First-principles data

Task: estimate the r2SCAN result for Sc10CuAu [I4/mmm] (remark: doubtful: two programs disagree under PBEsol).
Answer: net magnetic moment μ 0.70 Bohr magnetons per atom

Task: estimate the HSE06 result for Ti4BO [P2/m].
Answer: volume 12.9 Å³/atom

Q: What does r2SCAN give for tungsten hafnium sulfide (WHfS4) [P-6m2] (on the lattice of WMoS4)?
A: The electronic DOS in a window of about ±0.2 eV centered on the Fermi energy is 0.132 states/eV per atom.

Task: estimate the PBEsol result for hexagonal WSi2 [P6222] (+1% uniaxial strain along [1-100]).
Answer: theoretical E_gap 0.00 eV
In the lab, WSi2 (hexagonal, P6222) shows a band gap of 0.4 eV (film, resistivity vs temperature).

Q: What does evGW0@r2SCAN give for SiTeI [C2/m]?
A: The theoretical E_gap is 2.39 eV.

Task: estimate the SCAN+rVV10 result for H4NI [P4/nmm].
Answer: volume 13.1 Å³/atom

Q: What does PBEsol give for gold aluminum sulfide (AuAlS2) [P63/mmc]?
A: The C13 is 55.58 GPa, the C33 is 352.0 GPa, the C44 is 12.38 GPa and the ν (Hill average) is 0.338.

Task: estimate the r2SCAN+D3(BJ) result for Zr3V3C5N [P4/mmm].
Answer: net magnetic moment μ 0.18 Bohr magnetons per atom

Task: estimate the LDA result for LiMgPdSn-type VFeCoSi.
Answer: electronic DOS in a window of about ±0.2 eV centered on the Fermi energy 0.672 states/eV per atom, avg. Fermi velocity vF 1.821 10⁵ m/s, spin polarisation in the vicinity of the Fermi level 72.55 % and highest spin moment of any atom 0.974 μ_B

Task: estimate the HSE06 result for MgGeP2O8 [C2/m] (+1% uniaxial strain along [001]).
Answer: theoretical E_gap 5.53 eV

Task: estimate the PBEsol result for the Sc-Co-Zn compound ScCo4Zn [F-43m] (+1.5% uniaxial strain along [111]).
Answer: volume 12.4 Å³/atom

Q: What does RS-DDH give for Al3AsSb2 [I-4m2] (+3% uniaxial strain along [001])?
A: The theoretical Eg (direct) is 1.373 eV.

Task: estimate the BLYP result for Pb2Zn2BiSbF2 [P4mm].
Answer: formation energy from the elements -0.87 eV per atom

Q: What does LDA give for β-V2O5 [P21/m] (-1.2% uniaxial strain along [100])?
A: The strain-induced change in total energy is 1.119 meV per atom and the σ_uniaxial (tensile > 0) is -2.504 GPa.

Task: estimate the r2SCAN result for GaAl2P2Sb [Imm2] (on the lattice of GaAl2P2As).
Answer: nearest-neighbor distance averaged over all atoms 2.367 Å and Sb-site bond length averaged over the 4 nearest neighbours 2.530 Å

Task: estimate the PBEsol result for the La-Pd-Ir-Mg compound La2PdIrMg4 [Amm2].
Answer: formation energy from the elements -0.46 eV per atom

Q: What does HSE06 give for zirconium vanadium carbide (ZrV3C4) [Pm-3m] (remark: without LO-TO splitting)?
A: The highest Γ-point phonon frequency is 831 cm-1.

Task: estimate the r2SCAN+rVV10 result for Ta4WCr [P4/mmm].
Answer: electronic DOS in a window of about ±0.2 eV centered on the Fermi energy 1.017 states/eV per atom

Q: What does PET-OMAD-S (machine-learned potential) give for calcium magnesium sulfide (CaMg2S3) [Immm]?
A: The Voigt–Reuss–Hill shear modulus is 45.07 GPa, the Young's modulus (Voigt–Reuss–Hill average) is 110.8 GPa, the ν (Hill average) is 0.229, the isotropic aggregate VP is 6.917 km s⁻¹, the aggregate shear-wave velocity VS is 4.099 km s⁻¹ and the Debye temperature from elastic constants is 505.9 K.

Q: What does PBEsol give for NaLuPo2 [R-3m] (remark: doubtful)?
A: The average electronic part of the relative permittivity is 9.513, the long-wavelength refractive index n∞ averaged over polarisation directions is 3.084 and the extraordinary minus ordinary refractive index is -0.568.

Q: What does PBE0 give for KZn2BO3Cl2 [R32] (+0.75% biaxial strain in the (0001) plane)?
A: The theoretical Eg (direct) is 6.659 eV, the strain-induced change in total energy is 0.795 meV per atom and the average in-plane stress (σxx + σyy)/2 (tensile > 0) is 0.814 GPa.

Task: estimate the r2SCAN+SOC result for magnesium platinum silver germanide (Mg4PtAgGe2) [P-6m2].
Answer: volume 18.5 Å³/atom

Q: What does HSE12 give for Cd3Hg3Se2Te3S [Cm] (remark: doubtful: it includes the strain energy of another functional's geometry)?
A: The Cd3Hg3Se2Te4–Cd3Hg3Se2S4 mixing energy (Cm endmembers as reference) is 12.42 meV per atom.

Task: estimate the BEEF-vdW result for corundum-type V2O3 [R-3c].
Answer: formation energy from the elements -2.30 eV per atom
As measured, V2O3 (R-3c) has a formation enthalpy of -290 kcal/mol (298 K).

Q: What does r2SCAN+D4 give for BaSr5SSe3Te2 [Cm] (-1.6% uniaxial strain along [100])?
A: The strain-induced change in total energy is 2.252 meV per atom and the σ_uniaxial (tensile > 0) is -1.385 GPa.

Task: estimate the r2SCAN result for NbSiAs [P4/nmm].
Answer: volume 16.2 Å³/atom
Experiment gives it a volume of 16.04 Å³/atom (diffraction).

Q: What does PBEsol give for francium silver gold sulfide (Fr2Ag5AuS4) [C2/m]?
A: The average electronic part of the relative permittivity is 5.103 and the long-wavelength refractive index n∞ averaged over polarisation directions is 2.259.

Q: What does PBEsol give for magnesium niobium selenide (Mg2Nb2Se7) [C2/m]?
A: The Voigt–Reuss–Hill shear modulus is 8.24 GPa, the Young's modulus (Voigt–Reuss–Hill average) is 22.75 GPa, the ν (Hill average) is 0.381, the isotropic aggregate VP is 3.150 km s⁻¹, the aggregate shear-wave velocity VS is 1.382 km s⁻¹ and the Debye temperature from elastic constants is 153.8 K.

Q: What does PBEsol+D3(BJ) give for GeSeSO8 [Cm]?
A: The hole effective mass mh* harmonically averaged over directions is 3.426 m_e and the GeS2O8–GeSe2O8 mixing energy (C2/m endmembers as reference) is 2.256 meV per atom.

Task: estimate the HSE06 result for CdSiN2 [I-42d].
Answer: volume 11.8 Å³/atom

Q: What does HSE06 give for SrCuO6I [P312] (+1.5% uniaxial strain along [1-100], other dimensions held)?
A: The lowest q = 0 optical phonon frequency ν_opt (minus sign if imaginary) is 117.3 cm-1.

Task: estimate the r2SCAN+SOC result for the Ba-Ir-Ni compound BaIr2Ni [R3m].
Answer: electronic DOS in a window of about ±0.2 eV centered on the Fermi energy 0.986 states/eV per atom and avg. Fermi velocity vF 1.181 10⁵ m/s